Calculated properties

Within r2SCAN+rVV10, CsAl3Te5 in P21/c is found to have a calculated electronic band gap of 2.32 eV. Within r2SCANh, CoAuO2 in P63/mmc is found to have a calculated electronic band gap of 1.27 eV. RbBiF4 in Ama2 was studied in DFT-HSE06, where its calculated electronic band gap equals 6.31 eV. Within DFT-HSE06, GeSi2N4 in Cc is found to have a calculated electronic band gap of 5.24 eV. MnAg3 in I4/mmm was studied in DFT-r2SCAN, where its calculated electronic band gap equals 0.00 eV. ScTi3B6 in Amm2 was studied in DFT-r2SCAN, where its calculated electronic band gap equals 0.00 eV. K2HfO3 in Cmc21 was studied in r2SCAN0, where its calculated electronic band gap equals 5.68 eV. SrC6F in P-3m1 was studied in DFT-r2SCAN, where its calculated electronic band gap equals 0.00 eV. Within DFT-r2SCAN, iridium(III) oxide (Ir2O3) in R-3c (treated as non-magnetic) is found to have a calculated electronic band gap of 1.26 eV. Within DFT-HSE06, Ag3Ge2Si3P6 in I-43m is found to have a calculated electronic band gap of 0.84 eV. As measured, Cu2CdSnS4 (I-42m) has a band gap of 1.38 eV. stannite Cu2CdSnS4 in I-42m was studied in TASK, where its calculated electronic band gap equals 0.77 eV. In experiments on CdSiO3 (P21/c), the band gap is 5.1 eV (powder, 10 K, synchrotron UV-VUV luminescence excitation edge). Within DFT-HSE06, cadmium metasilicate (CdSiO3) in P21/c is found to have a calculated electronic band gap of 4.44 eV. GdTaO3 in Amm2 was studied in DFT-HSE06, where its calculated electronic band gap equals 2.39 eV. Experimentally, CuAlTe2 (I-42d) has a band gap of 2.06 eV. chalcopyrite copper aluminum ditelluride was studied in DFT-HSE06, where its calculated electronic band gap equals 2.27 eV. MgSnAsP in Pna21 was studied in DFT-r2SCAN, where its calculated electronic band gap equals 1.39 eV. Within TASK, PtSeS in R3m is found to have a calculated electronic band gap of 1.15 eV. Within DFT-HSE06, AgNiCoO4 in Pbcm is found to have a calculated electronic band gap of 1.87 eV. Within DFT-r2SCAN, SnGe2O6 in P42/mnm is found to have a calculated electronic band gap of 1.97 eV. AgCuSb2S4 in P21/m was studied in DFT-r2SCAN, where its calculated electronic band gap equals 0.99 eV. Within DFT-HSE06, La4YbSi3O13 in P63 is found to have a calculated electronic band gap of 2.36 eV. Within DFT-PBEsol, ScTi2Os3 in P4/mmm is found to have a calculated electronic band gap of 0.00 eV. Within r2SCAN+U, CuFe2PtO4 in R-3m is found to have a calculated electronic band gap of 0.00 eV. Within DFT-HSE06, CuHgCdInTe4 in I-4 is found to have a calculated electronic band gap of 0.80 eV. CuMg2AlS4 in Pmn21 was studied in an optimally tuned hybrid with spin-orbit coupling, where its calculated electronic band gap equals 4.19 eV. In the lab, CdTe (F-43m) shows a band gap of 1.5 eV (bulk). cubic cadmium telluride was studied in DFT-HSE06, where its calculated electronic band gap equals 1.56 eV. Zn2GeAs5 in I-42m was studied in DFT-r2SCAN, where its calculated electronic band gap equals 0.00 eV. As measured, ZnSnO3 (R3c) has a band gap of 3.4 eV. LiNbO3-type zinc metastannate in R3c was studied in DFT-HSE06, where its calculated electronic band gap equals 3.20 eV. Within DFT-HSE06, LiGaSn2N4 in I-42m is found to have a calculated electronic band gap of 1.93 eV. Within r2SCAN+U, Ca4Cu5O10 in Cmme is found to have a calculated electronic band gap of 0.65 eV. Within DFT-HSE06, Mg2Hf(CN2)N2 in P-3m1 is found to have a calculated electronic band gap of 2.83 eV. ZnCoS2 in P-4m2 was studied in DFT-HSE06, where its calculated electronic band gap equals 3.40 eV. BaSrGa3 in Cmcm was studied in DFT-r2SCAN, where its calculated electronic band gap equals 0.00 eV.